| formula | space group | case | theory | remark | result | measured |
|---|---|---|---|---|---|---|
| Ca4SbAs | #123 | - | r2SCAN+SOC | - | E_f -1.02 eV/atom | - |
| Ge3Sn6C | #160 | - | GAM | - | volume per atom 30.4 A^3/atom | - |
| Ti2CuP3 | #115 | - | SG4 | - | average DOS within approximately ±0.4 eV of the Fermi level 0.506 states/eV per atom | - |
| CdSr2PAs | #11 | - | DFT (PBEsol) | - | directionally averaged hole effective mass (harmonic mean) 0.187 m_0; GH 18.85 GPa; Hill-averaged Young's modulus 49.69 GPa; Poisson's ratio (Hill) 0.318; aggregate compressional wave velocity VP 3.861 km s⁻¹; polycrystalline transverse sound velocity 1.995 km s⁻¹ | - |
| ZnCdMg2S4 | #160 | - | PET-MAD-S 1.6 (machine-learned potential) | - | E_f -1.21 eV/atom | - |
| Pt3Ir6ZrHf2 | #12 | biaxially strained by +1.5% in the (001) plane | DFT (PBEsol) | - | volume per atom 15.7 A^3/atom | - |
| Mg2BaP2 | #139 | - | DFT (PBEsol) | - | lowest q = 0 optical phonon frequency ν_opt (minus sign if imaginary) 61.20 cm⁻¹; lattice thermal conductivity (κxx + κyy + κzz)/3 at 300 K 3.602 W/m-K; κ_lat ⊥ c at 300 K 4.448 W/m-K; direction-averaged lattice contribution to the thermal conductivity at 300 K with every element isotopically pure 3.696 W/m-K | - |
| InCo2Mg | #225 | - | SevenNet-l3i5 (machine-learned potential) | - | E_f 0.04 eV/atom | - |
| LiTaN2 | I-42d | - | DFT (PBEsol) | - | calculated E_gap 1.93 eV | - |
| LuSbO3 | #160 | - | MACE-MPA-0 (machine-learned potential) | - | volume per atom 17.1 A^3/atom | - |
| PdSrO3 | #186 | - | PET-MAD-S 1.6 (machine-learned potential) | - | GH 26.26 GPa; Hill-averaged Young's modulus 70.57 GPa; C11 128.9 GPa; C12 36.35 GPa; C13 28.87 GPa; C33 257.4 GPa | - |
| Hf2ZrTiN4 | Pmmm | - | PBEsol+SOC | - | average DOS within approximately ±0.2 eV of the Fermi level 0.362 states/eV per atom | - |
| SrRuO3 | I4/mcm | +1% biaxial strain in the (110) plane, other dimensions held | hybrid DFT (HSE06) | - | magnetization M 0.40 μB/atom | unstrained SrRuO3 (orthorhombic distorted perovskite (GdFeO3 type), Pnma): saturation moment per atom 0.28 μB (high-field magnetization) |
| Sn2SrBaN4 | #82 | - | mBEEF | - | volume per atom 18.1 A^3/atom | - |
| AgBF4 | #63 | at the lattice parameters of NaBF4 | r2SCAN+D3(BJ)-ATM | - | calculated E_gap 3.71 eV | - |
| LiBO2 | Cc | - | hybrid DFT (HSE06) | - | calculated E_gap 7.04 eV | LiBO2 (P21/c): optical gap 7.56 eV (vacuum-UV transmission cutoff) |
| Cd2Ca2Sr2As2SbP | #8 | - | DFT (PBEsol) | - | volume per atom 26.6 A^3/atom | - |
| Mg2K2PAs | #99 | - | hybrid DFT (HSE06) | - | calculated E_gap 2.22 eV | - |
| Fe6AlGaSi4 | I4/mmm | - | HSEsol | - | average DOS within approximately ±0.4 eV of the Fermi level 0.185 states/eV per atom | - |
| Ni2CuAgO4 | #187 | - | DFT (PBEsol) | - | magnetization M 0.23 μB/atom | - |
| AlCoO3 | #148 | - | SOGGA | - | volume per atom 8.5 A^3/atom | - |
| Rh2BaSi | #166 | - | DFT (PBEsol) | - | C13 40.96 GPa; C33 100.5 GPa; C44 11.69 GPa; direction-averaged ωp 3.700 eV; free-carrier plasma energy in the ab plane 3.919 eV; Drude plasma frequency for light polarized along c 3.215 eV | - |
| V2SrO6 | #12 | at 2 gigapascals | DFT (PBEsol) | - | volume per atom 12.5 A^3/atom | V2SrO6 (Pnma) at ambient pressure: volume 12.49 Å³/atom (diffraction) |
| Cu4PtTa | #216 | - | SevenNet-l3i5 (machine-learned potential) | - | E_f -0.18 eV/atom | - |
| Pb2CdSnSe4 | R3m | +0.8% uniaxial strain along [0001] | DFT (PBEsol) | without LO-TO splitting | highest-frequency Γ mode without LO–TO splitting 157 cm⁻¹ | - |
| CdSrOSe | #186 | - | hybrid DFT (HSE06) | doubtful: it includes the strain energy of another functional's geometry | E_f -1.76 eV/atom | - |
| Cu3Nb | #129 | - | r2SCAN+SOC | doubtful | average DOS within approximately ±0.2 eV of the Fermi level 0.497 states/eV per atom | - |
| LaBiAl2O6 | R3 | - | DFT (PBEsol) | - | calculated E_gap 3.16 eV | - |
| BeZnGe2Bi4 | #82 | - | DFT (PBEsol) | - | C33 67.41 GPa; C44 27.27 GPa; Poisson's ratio (Hill) 0.299; aggregate compressional wave velocity VP 3.159 km s⁻¹; polycrystalline transverse sound velocity 1.693 km s⁻¹; θD from elastic constants 182.4 K | - |
| Bi3InAg4Sb4 | #6 | - | PET-OMat-S (machine-learned potential) | without LO-TO splitting | highest-frequency Γ mode without LO–TO splitting 132 cm⁻¹ | - |
| KSr2InBr6 | R3 | - | DFT (r2SCAN) | - | calculated E_gap 3.92 eV | - |
| Al4NPAs2 | #6 | at the lattice parameters of Ga4NPAs2 | GFN1-xTB (tight binding) | without LO-TO splitting | highest-frequency Γ mode without LO–TO splitting 417 cm⁻¹ | - |